Computed values

| crystal | symmetry | case | experiment | theory | result |
|---|---|---|---|---|---|
| Mg2Ag5Cd | C2/m | - | - | r2SCAN+rVV10 | V/N 17.6 Å3/atom |
| PdSr3Ge3 | C2/m | - | - | r2SCAN+rVV10 | bulk modulus K 49 GPa |
| As2OS2 | P4/nmm | - | - | r2SCAN+rVV10 | theoretical band-gap energy 0.00 eV |
| W3Si4 | I4/mmm | - | - | r2SCAN+rVV10 | ρ_calc 11.52 g/cm³; energy above the convex hull of competing phases -3 meV atom⁻¹; cohesive energy per atom 6.64 eV per atom; electronic DOS g(EF) 0.15 per eV per atom |
| pyrargyrite silver thioantimonite | - | - | volume 21.91 Å³/atom (diffraction) | r2SCAN+rVV10 | V/N 21.9 Å3/atom |
| monoclinic arsenic triselenide | P21/c | - | As2Se3 (phase not stated): smallest direct gap 2.0 eV (single crystal, 300 K, optical absorption) | r2SCAN+rVV10 | theoretical direct gap Eg^dir 1.75 eV |
| Al5Co6Fe | Cmmm | neutral Co vacancy defect, Co-rich | - | DFT-r2SCAN | defect formation enthalpy ΔHf 1.52 eV |
| Bi4GeTe6S | P-3m1 | - | - | r2SCAN+rVV10 | V/N 32.2 Å3/atom |
| Ti2Ta2C3 | R-3m | face: (0 1 2) | - | DFT-r2SCAN | {012} Wulff area fraction 0.0 % |
| MgSr2TeO6 | C2/m | - | - | HSE06 with spin-orbit coupling where it matters, at 300 K | density of states effective mass for electrons mde with the HSE06 hybrid functional 0.42 m_e |
| η2-AlCu | - | - | density 5.31 g/cm³ (η) | DFT-r2SCAN | ρ_calc 5.49 g/cm³; energy above the convex hull of competing phases -13 meV atom⁻¹; cohesive energy per atom 3.98 eV per atom; electronic DOS g(EF) 0.19 per eV per atom |
| Ta3O6N | Cm | - | - | DFT-HSE06 | theoretical direct gap Eg^dir 3.74 eV |